At the HSE06 level, ramsdellite TiO2 (Pnma, #62) (+1.2% equibiaxial strain in (100)) shows a volume per atom of 11.5 Å^3/atom. Measurements on unstrained TiO2 (Pnma) find a volume of 11.43 Å³/atom (diffraction).